formula	symmetry	system	theory	remark	result	experiment
cubic AuInSn (1 1 0)	F4̄3m	4.7 Å film	HSE06	doubtful: it includes the strain energy of another functional's geometry	surface energy γ 0.60 J/m^2	-
hexagonal Hf₆RuAl₂	P6̄2m	neutral Ru-on-Al antisite defect (RuAl), 27-atom cell	PBEsol	-	average DOS within approximately ±0.4 eV of the Fermi level 0.976 states/eV per atom	-
orthorhombic BaSr₃S₄	Cmmm	-	LDA	-	computed largest energy gap near the Fermi level 2.253 eV; computed HOMO-LUMO gap 2.253 eV	-
In6PAs5	R3	O substituting for As (site 2 of 3), 1 in 20	MS-B86bl	doubtful: it includes the strain energy of another functional's geometry	substitution energy -0.42 eV	-
ZrTe2S6	C2/m	Ga substituting for Te, 1 in 6	HSE06+D3(BJ)	-	computed largest energy gap near the Fermi level 1.446 eV; computed HOMO-LUMO gap 0.000 eV	-
Nb₂Pt₂SeS₃Te₄	-	sheet	rSCAN	-	computed VBM–CBM gap 0.00 eV	-
cubic NbIrCu₄	F4̄3m	Pd on the Cu site (PdCu), 1 in 16	r²SCAN	-	average DOS within approximately ±0.4 eV of the Fermi level 0.391 states/eV per atom	-
tetragonal TiHfPd₆	P4/mmm	-	vdW-DF2	-	average DOS within approximately ±0.4 eV of the Fermi level 0.796 states/eV per atom	-
rhombohedral In₄AlN₃P₂ (112̄0)	R3m	5.5 Å film	HSE06	-	computed lowest direct bandgap 1.364 eV	-
tetragonal HfZrTi₂N₄	P4mm	-	PET-MAD-S 1.6 (machine-learned potential)	-	mean atomic volume 10.9 Å^3/atom	-
Ni3Ti-type TiPt₃	-	Si on the Pt site (SiPt) (site 2 of 2), 1 in 24	PBEsol	-	average DOS within approximately ±0.4 eV of the Fermi level 0.635 states/eV per atom	-
triclinic CrPSe₄	P1̄	neutral vacancy on the Se sublattice (VSe) (site 2 of 4), 36-atom cell, from the pure elements	r2SCAN+rVV10	-	ΔE_f 1.04 eV	-
tetragonal TaNi₇As₂	I4/mmm	-	MACE-MPA-0 (machine-learned potential)	-	mean atomic volume 13.2 Å^3/atom	-
Hf8NbC6	C2/m	-	PET-OMAD-S (machine-learned potential)	-	Hill-averaged shear modulus G_H 113.8 GPa; modulus of elasticity (Hill average) 279.1 GPa; largest normal-mode wavenumber at the simulation cell's Brillouin-zone center 635.1 cm^-1; ΔH_mix relative to Hf₃C₂ (R3̄m) and Nb₃C₂ (R3̄m) 0.157 meV atom⁻¹; ν_VRH 0.226; polycrystalline longitudinal elastic wave velocity v_l 5.127 km/s	-
monoclinic Ti₈AlSb₂ (1 1 0)	C2/m	11.8 Å film	r²SCAN	-	work function 3.67 eV	-
Ni₂SnSb	-	(010) film, about 10 Å thick (on the ordered crystal's own axes), with Ge for the outermost Sn	r²SCAN	-	average DOS within approximately ±0.2 eV of the Fermi level 0.517 states/eV per atom	-
tetragonal Ag₂CuSnS₄	I4̄	-	PBEsol	-	average DOS within approximately ±0.4 eV of the Fermi level 0.524 states/eV per atom	-
rhombohedral Ru₂Ni₂Cu₃ (112̄0)	R3m	3.9 Å film	r²SCAN	-	average DOS within approximately ±0.2 eV of the Fermi level 0.725 states/eV per atom; spin polarisation in the vicinity of the Fermi level -18.58 %	-
IrCoRhAl4	Amm2	-	LDA	-	mean atomic volume 13.8 Å^3/atom	-
WSi4C5	R3m	Ga substituting for Si (site 4 of 4), 1 in 16	optPBE-vdW	doubtful: the cells may differ in a second way, such as a distortion that only some of them made, so their differences needn't come from the stated change	average DOS within approximately ±0.4 eV of the Fermi level 0.215 states/eV per atom	-
trigonal GaAl₅As₂Sb₄	P3m1	neutral vacancy on the As sublattice (VAs) (site 2 of 2), 48-atom cell	Hartree-Fock	doubtful	total spin magnetic moment of the cell 0.500 Bohr magnetons; highest spin moment of any atom 0.073 Bohr magnetons	-
cristobalite-type GeO₂	P4₁2₁2	-	MVS	-	computed largest energy gap near the Fermi level 4.814 eV; computed HOMO-LUMO gap 4.814 eV	GeO2 (rutile, P42/mnm): band gap = 4.68 eV (10 K, optical absorption)
tetragonal MgHgPbSiP₄	I4̄	-	r2SCAN0	-	computed VBM–CBM gap 2.26 eV	-
CoPdAu2In	P3m1	Ag substituting for In, 1 in 6	PBEsol	-	average DOS within approximately ±0.4 eV of the Fermi level 0.944 states/eV per atom; spin polarisation in the vicinity of the Fermi level 1.56 %; total spin magnetic moment of the cell 0.223 Bohr magnetons; highest spin moment of any atom 1.892 Bohr magnetons	-